Calculations on MgSiAs2 (magnesium silicon arsenide) (R-3m) with GGA-PBE (remark: without LO-TO splitting) yield a top optical phonon of 261 cm-1.
With GGA-PBEsol, we obtain for ScGaN2 (R-3m) a bulk modulus of 218 GPa.
Calculations on SnGeS2 (Pmn21) with DFT-LDA yield a bulk modulus of 46 GPa.
With HSE, we obtain for cubic trilithium bismuthide (Fm-3m) a calculated smallest direct gap of 1.699 eV.
Experiment gives unstrained TiC (face centered cubic, Fm-3m) a shear modulus of 186 GPa. Experiment gives unstrained TiC (phase not stated) a Young's modulus of 450 GPa (fibre, tensile modulus). With GGA-PBEsol, we obtain for TiC (Fm-3m) (on the lattice of HfC) a density of states within about 0.2 eV of the Fermi level of 0.178 states/eV per atom, a mean Fermi velocity of 5.304 10⁵ m/s, a shear modulus (Hill average) of 97.09 GPa, a Young's modulus (Hill average) of 218.0 GPa, an elastic constant C11 of 175.9 GPa and an elastic constant C12 of 56.57 GPa.
With GGA-PBEsol, we obtain for MnFe (P4/mmm) (+1.6% uniaxial strain along [001]) (remark: doubtful) a lattice constant a of 2.410 Å, a lattice constant c of 3.489 Å, a density of 9.079 g/cm³, a mean distance to the nearest neighbour of 2.410 Å, a shortest distance from Fe to its first shell of neighbours of 2.410 Å and a longest distance from Fe to its first shell of neighbours of 2.439 Å.
In experiments on CuCl (F-43m), the highest zone-centre phonon is 173 cm⁻¹ (single crystal, 80 K, Raman). Calculations on wurtzite CuCl (P63mc) with GFN1-xTB (tight binding) (remark: without LO-TO splitting) yield a top optical phonon of 255 cm-1.
Calculations on Mn (Im-3m) with GGA-PBE yield a density of states at the Fermi level of 2.244 states/eV per atom, a mean Fermi velocity of 3.136 10⁵ m/s and an energy relative to the fcc structure of 77.47 meV/atom.
Calculations on NaAlSi (P4/nmm) with DFT-LDA (remark: without LO-TO splitting) yield a top optical phonon of 407 cm-1.
Calculations on Nb5Si3 (P63/mcm) with r²SCAN (remark: doubtful: the average over energy may be far from the value at the Fermi level itself, and can even change the other way) yield a density of states within about 0.4 eV of the Fermi level of 0.640 states/eV per atom.
Measurements on YN (Fm-3m) find a volume of 14.50 Å³/atom (diffraction). With r²SCAN, we obtain for B1 yttrium mononitride a volume of 14.7 Å³/atom.
When VO2 (P21/c) at ambient pressure is measured, the volume is 9.79 Å³/atom (diffraction). Calculations on VO2 (vanadium(IV) oxide) (Fm-3m) (at 6 GPa) with WC yield a volume of 8.5 Å³/atom.